{"formula": "FeAl6", "sg": "Cmcm", "case": "Cd substituting for Al (site 1 of 3), 1 in 24", "xc": "r2SCAN", "density of states within about 0.4 eV of the Fermi energy [states/eV per atom]": 0.305}
{"formula": "rhombohedral Cr₃FeNb₂", "sg": "R3̄m", "xc": "r2SCAN", "density of states within about 0.4 eV of the Fermi energy [states/eV per atom]": 0.799, "electron spin polarization in an energy window around E_F [%]": 22.12, "maximum local spin moment [Bohr magnetons]": 2.502}
{"formula": "triclinic Cl₃Fe", "sg": "P1", "case": "tin-for-iron substitution (site 1 of 2), 1-in-8 replacement", "xc": "rVV10", "calculated largest energy gap near the Fermi level [eV]": 0.538, "calculated energy gap between occupied and unoccupied states [eV]": 0.218}
{"formula": "hexagonal PRuTi(101̄0) slab", "sg": "P6̄2m", "case": "21.5 Å thick", "xc": "PBEsol", "surface energy γ [J m⁻²]": 2.64}
{"formula": "orthorhombic ordered Hg₀.₂₅Cd₀.₇₅S", "sg": "Amm2", "xc": "PET-MAD-S 1.6+D3(BJ) (machine-learned potential)", "formation energy from the elements [eV atom⁻¹]": -0.71}
{"formula": "L21 AlMn₂Ti", "case": "neutral manganese on the titanium site, 32 atoms per supercell, pure elements as reference", "xc": "PBEsol", "ΔE_f [eV]": 1.16}
{"formula": "monoclinic BiCl₅Hg₄S₂", "sg": "P2₁", "case": "zinc-for-mercury substitution (site 2 of 4), 1-in-8 replacement", "xc": "HSE06", "calculated largest energy gap near the Fermi level [eV]": 3.276, "calculated energy gap between occupied and unoccupied states [eV]": 3.276, "experiment": "undoped BiCl5Hg4S2 (P21): band gap = 2.52 eV (powder, diffuse reflectance)"}
{"formula": "orthorhombic Ni₂P₃Ti₄", "sg": "Amm2", "case": "tantalum-for-titanium substitution (site 1 of 3), 1-in-16 replacement", "xc": "r2SCAN", "length of lattice vector a [angstrom]": 3.460, "b-axis length [angstrom]": 10.78, "lattice constant c [angstrom]": 6.326, "mean distance between the dopant and its 11 nearest neighbours [angstrom]": 2.706, "relative change in volume per atom [%]": 0.249}
{"formula": "orthorhombic ordered Ga₀.₈₇₅Al₀.₁₂₅Sb", "sg": "Pmm2", "case": "neutral aluminum on the gallium site (site 3 of 5), periodic cell with 32 atoms", "xc": "HSE06", "calculated largest energy gap near the Fermi level [eV]": 0.953, "calculated energy gap between occupied and unoccupied states [eV]": 0.953}
{"formula": "orthorhombic ordered Mg₀.₄Cd₀.₆S", "sg": "Imm2", "xc": "PBEsol", "calculated electronic band gap [eV]": 1.63}
{"formula": "monoclinic S₅Te₂Zn₇", "sg": "Cm", "case": "neutral sulfur self-interstitial, periodic cell with 28 atoms", "xc": "HISS", "calculated largest energy gap near the Fermi level [eV]": 2.437, "calculated energy gap between occupied and unoccupied states [eV]": 2.437}
{"formula": "triclinic ordered In₀.₃₇₅Ga₀.₆₂₅P₀.₂₅As₀.₇₅", "sg": "P1", "case": "lead-for-gallium substitution (site 1 of 5), 1-in-10 replacement", "xc": "HSE06", "remark": "doubtful: it includes the strain energy of another functional's geometry", "substitution energy E_sub [eV]": 1.79}